Formula	Space group	System	Method	Remark	Result	experimental value
ZnSb2Te	R3m	-	PBEsol+D3	-	G_H 18.28 GPa; E_Hill 48.36 GPa; second-order elastic constant C11 71.67 GPa; second-order elastic constant C12 35.94 GPa; second-order elastic constant C13 30.49 GPa	-
CoTe	I-4m2	-	PBEsol+SOC	-	D(E) averaged from about 0.4 eV below to about 0.4 eV above E_F 1.197 states/eV per atom	-
Fe2Rh5Pd	I4/mmm	-	GGA-PBEsol	-	D(E) averaged from about 0.4 eV below to about 0.4 eV above E_F 1.154 states/eV per atom; highest spin magnetic moment among all atomic sites 2.845 μB	-
CrMo3C2N2	P-6m2	-	optB86b-vdW	-	reflectance at 589 nm 61.21 %; real part of the complex refractive index at 589 nm 3.665; extinction coefficient at 589 nm 4.004; real part of the complex refractive index at 193 nm 2.276; extinction coefficient at 193 nm 2.518	-
SrBi2O6	P-31m	-	MN12-SX	-	computed smallest valence-to-conduction band gap at the same k-point 2.908 eV	-
YZrN2	P4/mmm	-	AM05	-	second-order elastic constant C13 91.01 GPa; second-order elastic constant C33 468.8 GPa; second-order elastic constant C44 144.0 GPa; Voigt-Reuss-Hill Poisson ratio ν_VRH 0.207; polycrystalline longitudinal elastic wave velocity v_l 7.959 km/s; transverse acoustic velocity v_T in polycrystalline form 4.838 km/s	-
MgSc2Ni	P4/mmm	-	HSEsol	-	computed band-gap energy 0.0 eV	-
ordered MgGe0.5Sn1.5O3	Cm	-	MACE-MPA-0 (machine-learned potential)	doubtful: it relaxed to a cell whose proportions differ from the given one's by over 8%	V/N 18 Å^3/atom	-
chalcopyrite CdGeP2	-	I-4-ordered	PET-OMAD-S (machine-learned potential)	-	energy per atom referenced to the I-42d atomic arrangement 0.000 meV/atom	-
Hf4Fe3Co	P4/mmm	-	HSE	doubtful: the cell isn't fully relaxed	computed band-gap energy 0.0 eV	-
Co3Pt2	P-3m1	(0001) plane strained biaxially by +1.5%, remaining dimensions unchanged	SOGGA11	-	net spin moment 1.1 Bohr magnetons per atom	-
HfZr2Ru4Ge2Si2	Immm	-	GGA-PBEsol	-	V/N 16 Å^3/atom	-
double perovskite Sr2AlTaO6	Fm-3m	under uniaxial strain of +2% in the [110] direction	TPSSh	-	strong-absorption onset (α = 10 μm⁻¹) 5.285 eV; reflectance at 589 nm 11.91 %; real part of the complex refractive index at 589 nm 2.054; extinction coefficient at 589 nm 0.000; real part of the complex refractive index at 193 nm 1.786; extinction coefficient at 193 nm 1.298	-
AgCu2VSe4	P-42m	-	MACE-MPA-0 (machine-learned potential)	-	formation energy from the elements -0.4 eV/atom	-
ordered Ca0.5Ba0.5TiO3	P4mm	-	r²SCAN	doubtful	average nearest-neighbor distance ⟨d_NN⟩ 2.053 Å; unit cell dimension c 7.980 Å	-
K2TiBr6	I4/m	-	HSEsol	-	computed smallest valence-to-conduction band gap at the same k-point 2.757 eV; median of the optical transition energies 7.124 eV	-
Y3Au2Al7	R-3m	-	r²SCAN	-	formation energy from the elements -0.7 eV/atom	-
W4S2Te3Se3	Pm	-	r2SCAN+rVV10	-	V/N 22 Å^3/atom	-
Sn5Si4C	Imm2	-	HSE	-	computed band-gap energy 0.0 eV	-
In8C4S2TeSe	Imm2	-	PET-OMAD-S (machine-learned potential)	-	formation energy from the elements 0.5 eV/atom	-
MoIrCo	P21/m	-	r²SCAN	-	D(E) averaged from about 0.2 eV below to about 0.2 eV above E_F 0.830 states/eV per atom; G_H 147.5 GPa; E_Hill 382.3 GPa; Voigt-Reuss-Hill Poisson ratio ν_VRH 0.296; polycrystalline longitudinal elastic wave velocity v_l 5.924 km/s; transverse acoustic velocity v_T in polycrystalline form 3.189 km/s	-
ordered SnS1.2Te0.8	P3m1	-	r2SCAN+D3(BJ)	-	formation energy from the elements -0.3 eV/atom	-
Ni8AgIn3	P-6m2	-	GGA-PBEsol	-	formation energy from the elements 0.0 eV/atom	-
CoNi3Cu4	P4mm	-	DFT-LDA	doubtful: it includes the strain energy of another functional's geometry	formation energy from the elements 0.1 eV/atom	-
HgCu5	P-62m	-	HISS	-	computed band-gap energy 0.0 eV	-
TaNbSe	Imma	-	HSE06+D3(BJ)	-	D(E) averaged from about 0.4 eV below to about 0.4 eV above E_F 0.476 states/eV per atom	-
Cd5SSeTe3	Cm	+4.5% biaxial strain in the (001) plane, other dimensions held	PBE0	-	computed smallest valence-to-conduction band gap at the same k-point 1.654 eV	-
C28H14S2	P-1	-	HSE06+D3	-	V/N 10 Å^3/atom	volume = 10.58 Å³/atom (297 K, diffraction)
Mg2CdSe3	C2/m	-	PET-MAD-S 1.6 (machine-learned potential)	-	formation energy from the elements -1.2 eV/atom	-
La4PdO7	C2/m	under uniaxial strain of -3% in the [100] direction	r²SCAN	-	computed band-gap energy 0.7 eV	-
Li2BaSnO4	I-42m	-	DFT-LDA	doubtful	direction-averaged hole mass m_h (harmonic mean) 1.308 m0	-
Hf7Mo	P4/mmm	-	SevenNet-0 (machine-learned potential)	-	lowest q = 0 optical phonon frequency ν_opt (minus sign if imaginary) 22.23 cm-1	-